r2SCAN+D3(BJ) gives HfZrSnS$_6$ (space group Cm) a volume of 22.9 Å³ per atom.
PET-MAD-S 1.6 (machine-learned potential) predicts that BeGePAs (space group I2$_1$2$_1$2$_1$) has a volume of 18.7 Å³ per atom.
PBEsol+SOC predicts that AlSb (+2% (111) biaxial strain, out-of-plane dimension fixed) has a calculated band gap of 0.74 eV. In experiments on unstrained AlSb (F-43m), the band gap is 1.6 eV.
SevenNet-0 (machine-learned potential) gives Sr$_3$Ga$_2$S$_6$ (space group I4/mmm) an energy of formation of -1.39 eV per atom.
r2SCAN gives Ag$_2$CdGeSe$_4$ (space group I$\bar{4}$) an energy of formation of -0.38 eV per atom.
HSE06 gives Be$_3$CdZn$_3$Se$_7$ (space group R3m) (fixed Be$_3$CdZn$_3$S$_7$ cell) a calculated smallest direct gap of 2.637 eV.
HSE12s predicts that Rb$_3$KCu$_4$O$_4$ (space group Imm2) (remark: doubtful) has a hole mass (harmonic mean over directions) of 0.949 m_e.
MACE-MPA-0 (machine-learned potential) gives L12 CrPt$_3$ (space group Pm$\bar{3}$m) a volume of 15.1 Å³ per atom. Experiment gives it a volume of 14.52 Å³/atom (diffraction).
PET-MAD-S 1.6 (machine-learned potential) gives L12 NbIr$_3$ (+3% [110] uniaxial strain) a lowest optical phonon at the zone centre (negative if imaginary) of 104.6 cm⁻¹.
PBEsol+SOC predicts that FeAuF$_6$ (space group R$\bar{3}$) (+1.6% isotropic strain within the (10$\bar{1}$0) plane) has a largest spin moment on one atom of 3.726 μB and a largest orbital moment on one atom, in size of 0.347 μB.
BEEF-vdW predicts that Ta2NbC3 (space group P4/nmm) has a density of states within about 0.4 eV of the Fermi level of 0.319 states/eV per atom.
PET-OMat-S+D3(BJ) (machine-learned potential) gives TeSe$_3$O$_8$ (space group Ama2) (-2% [010] uniaxial strain) an energy relative to the unstrained cell of 0.564 meV/atom and a uniaxial stress, positive in tension of -0.587 GPa.
r2SCAN+rVV10 gives In$_2$PbGeI$_4$Br$_2$ (space group Cm) a hole mass (harmonic mean over directions) of 0.633 m_e and an energy of mixing from InGeI2Br and InPbI2Br in the Cm structure of 7.397 meV/atom.
Stillinger-Weber (force field) predicts that ZnCd$_5$Se$_6$ (space group C2) has a volume of 25.8 Å³ per atom.
mBEEF predicts that RhAlI$_6$ (space group C2) (remark: doubtful) has a mean electron mass of 1.16 electron masses.
WC gives ordered AlAs$_{0.5}$Sb$_{0.5}$ (space group P3m1) a calculated band gap of 0.24 eV.
HSE06 predicts that NiCu$_3$Ga$_2$ (space group P$\bar{3}$m1) has an energy of formation of 0.08 eV per atom.
PBEsol predicts that LaAgOSe (space group P4/nmm) (-1% uniaxial strain along [001]) (remark: without LO-TO splitting) has a top optical phonon of 425 cm⁻¹.
r2SCAN gives TaNi (space group P4/mmm) (fixed TaPt cell) a lowest optical phonon at the zone centre (negative if imaginary) of 124.4 cm⁻¹.
r2SCAN+SOC predicts that CuIn2 (space group P4/nmm) (on the lattice of AuIn2) has a density of states within about 0.2 eV of the Fermi level of 0.408 states/eV per atom.
PBEsol gives SbAlPAs (space group R3m) a volume of 25.8 Å³ per atom.
r2SCAN gives FrBe$_2$BO$_3$F$_2$ (space group R32) (-2% isotropic strain within the (0001) plane) a lattice constant a of 4.374 Å, a lattice constant c of 22.54 Å, a density of 4.507 g/cm³, a mean distance to the nearest neighbour of 1.624 Å, a shortest distance from Fr to its first shell of neighbours of 3.015 Å and a longest distance from Fr to its first shell of neighbours of 3.015 Å.
PBEsol predicts that NbPd$_2$ (space group Cmcm) has an energy of formation of -0.42 eV per atom.
HISS+SOC predicts that SrYSi (space group P4/nmm) (on the lattice of SrYGa) has a calculated band gap of 0.00 eV.
r2SCAN predicts that Mg$_2$CdZn$_2$S$_5$ (space group I$\bar{4}$m2) (+1.5% isotropic strain within the (001) plane) has an energy relative to the unstrained cell of 2.018 meV/atom and a mean in-plane stress, positive in tension of 0.968 GPa.
HISS gives Ba2MgAgAu4Zn4 (space group C2/m) a density of states within about 0.4 eV of the Fermi level of 0.361 states/eV per atom.
r2SCAN predicts that ordered Mg$_{0.25}$Cd$_{0.75}$Se (space group R3m) (remark: without LO-TO splitting) has a top optical phonon of 297 cm⁻¹.
rSCAN predicts that Ti2Zr2N3 (space group C2/m) (on the lattice of Ti2V2N3) has a density of states within about 0.2 eV of the Fermi level of 0.345 states/eV per atom.
r2SCAN+rVV10 predicts that Zr$_2$CrN (space group R$\bar{3}$m) has a density of states within about 0.2 eV of the Fermi level of 0.594 states/eV per atom, a mean Fermi velocity of 3.576 10⁵ m/s, a spin polarisation near the Fermi level of 15.74 % and a largest spin moment on one atom of 3.976 μB.
r2SCAN predicts that Rb$_2$ScInBr$_6$ (space group R3) (fixed K$_2$ScInBr$_6$ cell) (remark: without LO-TO splitting) has a top optical phonon of 226 cm⁻¹.
PBEsol predicts that In$_2$Te$_5$ (space group I4/m) has a volume of 33.2 Å³ per atom. When In2Te5 (C2/c) is measured, the volume is 35.19 Å³/atom (diffraction).
r2SCAN predicts that Ca$_2$N$_2$F (space group C2/c) (remark: without LO-TO splitting) has a top optical phonon of 1249 cm⁻¹.